DFT results

Calculations on LaGeAsO6 (P-6c2, #188) with r²SCAN yield an E_form of -2.3 eV/atom.

Calculations on the (0001) surface of KPt2S3 (R-3m, #166) with r²SCAN+rVV10 yield an ionisation energy of 3.4 eV.

Calculations on Li2GeSe3 (Cmc2_1, #36) with HSE06 yield a calculated band gap of 2.6 eV.

Calculations on BePtO3 (R-3c, #167) with r²SCAN yield a ρ_calc of 8.95 g cm⁻³, an energy above the convex hull of competing phases of 115 meV/atom and a cohesion energy of 5.05 eV/atom.

Calculations on Ti3Sb (Pm-3n) with PBEsol yield a rigidity modulus of 30 GPa and a Young modulus of 83 GPa.

With r²SCAN0, we obtain for strontium oxyorthosilicate (P4/ncc, #130) a net magnetization of 0.0 μB/atom.

Calculations on the (0001) surface of TlSn4 (R-3m, #166) with r²SCAN yield a surface energy per unit area of 0.3 J m-2.

With r²SCAN+U, we obtain for rhodium orthovanadate (P2_12_12, #18) a calculated minimum direct band gap of 0.69 eV.

With r²SCAN, we obtain for the (1 1 0) surface of lutetium oxide fluoride (F-43m, #216) an ionisation energy of 5.8 eV.

Calculations on Nb2FeCoSnSb (R3m, #160) with r²SCAN+rVV10 yield a net magnetization of 0.0 μB/atom.

Calculations on Rb20Ge5O4 (I222, #23) (wavelength: 633, thickness: 10) with PBEsol yield a minimum principal-axis plasma energy ħω_p,min of 1.08 eV, a ratio of the second-largest to the largest principal plasma energy of 0.93, an optical transmission window width above the lowest-energy plasmon of 0.00 eV, a 633 nm reflectivity of 19 %, a −ε_1/ε_2 at 633 nm of 0.00 and a lightness L* of 43.

With HSE06, we obtain for ZnGa2GeN4 (I-42m, #121) a calculated band gap of 3.0 eV. Measurements on ZnGa2GeN4 (alloy, P63mc) find a band gap of 3.02 eV.

With r²SCAN, we obtain for Bi3Os3O11 (Pn-3, #201) (remark: the magnetic order is undecided) a largest atomic magnetic moment of 0.47 μB, a saturation magnetic polarisation J_s of 0.04 T, a modulus of the electron spin polarization P(E_F) of 27 % and a magnetic energy difference ΔE = E_other − E_FM (lowest-energy other order) of -9 meV per magnetic atom.

Calculations on K2NaTe2I (P63/mmc) with HSE06 yield a calculated band gap of 1.8 eV.

With HSE06+D3, we obtain for HfGe2N4 (R-3m, #166) an E_form of -0.7 eV/atom.

With r²SCAN, we obtain for BeWSiO6 (P312) a rigidity modulus of 191 GPa and a Young modulus of 468 GPa.